Computed values

At the an estimate of Ce³⁺'s light (PBEsol ΔSCF and a learned potential's force constants) level, Ba<sub>2</sub>Si<sub>5</sub>N<sub>8</sub> (Pmn2<sub>1</sub>) shows a Ce(III) luminescence Stokes shift (est.) of 0.21 eV and an estimated bandwidth of each component of the Ce³⁺ emission doublet at 300 K of 193 meV.
At the an estimate of Ce³⁺'s light (r2SCAN+U ΔSCF and a learned potential's force constants) level, CaAl<sub>2</sub>Se<sub>2</sub>S<sub>2</sub> (Cccm) shows a Ce(III) luminescence Stokes shift (est.) of 0.08 eV and an estimated bandwidth of each component of the Ce³⁺ emission doublet at 300 K of 109 meV.
According to an estimate of Ce³⁺'s light (r2SCAN+U ΔSCF and a learned potential's force constants), α-LaB<sub>3</sub>O<sub>6</sub> has a Ce(III) luminescence Stokes shift (est.) of 0.37 eV and an estimated bandwidth of each component of the Ce³⁺ emission doublet at 300 K of 246 meV.
At the an estimate of Ce³⁺'s light (r2SCAN+U ΔSCF and a learned potential's force constants) level, langasite-type La<sub>3</sub>Zn<sub>3</sub>Ge<sub>2</sub>SbO<sub>14</sub> shows a Ce(III) luminescence Stokes shift (est.) of 0.45 eV and an estimated bandwidth of each component of the Ce³⁺ emission doublet at 300 K of 282 meV.
At the an estimate of Ce³⁺'s light (r2SCAN+U ΔSCF and a learned potential's force constants) level, Sr<sub>2</sub>TeF<sub>2</sub> (I4/mmm) shows a Ce(III) luminescence Stokes shift (est.) of 0.17 eV and an estimated bandwidth of each component of the Ce³⁺ emission doublet at 300 K of 160 meV.
According to an estimate of Ce³⁺'s light (r2SCAN+U ΔSCF and a learned potential's force constants), orthorhombic LaYO<sub>3</sub> (Pnma) has a Ce(III) luminescence Stokes shift (est.) of 0.34 eV and an estimated bandwidth of each component of the Ce³⁺ emission doublet at 300 K of 230 meV.
At the an estimate of Ce³⁺'s light (PBEsol ΔSCF and a learned potential's force constants) level, NaYSe<sub>2</sub> (R-3m) shows a Ce(III) luminescence Stokes shift (est.) of 0.19 eV and an estimated bandwidth of each component of the Ce³⁺ emission doublet at 300 K of 167 meV.
According to an estimate of Ce³⁺'s light (r2SCAN+U ΔSCF and a learned potential's force constants), Sr<sub>3</sub>GeO<sub>5</sub> (I4cm) has a Ce(III) luminescence Stokes shift (est.) of 0.45 eV and an estimated bandwidth of each component of the Ce³⁺ emission doublet at 300 K of 272 meV.
At the an estimate of Ce³⁺'s light (PBEsol ΔSCF and a learned potential's force constants) level, Ca<sub>3</sub>Se<sub>2</sub>Cl<sub>2</sub> (R-3m) shows a Ce(III) luminescence Stokes shift (est.) of 0.19 eV and an estimated bandwidth of each component of the Ce³⁺ emission doublet at 300 K of 166 meV.
According to an estimate of Ce³⁺'s light (r2SCAN+U ΔSCF and a learned potential's force constants), Ca5ZnO6 (C2/m) has a Ce(III) luminescence Stokes shift (est.) of 0.25 eV and an estimated bandwidth of each component of the Ce³⁺ emission doublet at 300 K of 210 meV.
At the an estimate of Ce³⁺'s light (PBEsol ΔSCF and a learned potential's force constants) level, CaAl2O4 (P21/m) shows a Ce(III) luminescence Stokes shift (est.) of 0.16 eV and an estimated bandwidth of each component of the Ce³⁺ emission doublet at 300 K of 176 meV.
According to an estimate of Ce³⁺'s light (r2SCAN+U ΔSCF and a learned potential's force constants), Ca<sub>2</sub>AlO<sub>3</sub>Br (P4/nmm) has a Ce(III) luminescence Stokes shift (est.) of 0.19 eV and an estimated bandwidth of each component of the Ce³⁺ emission doublet at 300 K of 170 meV.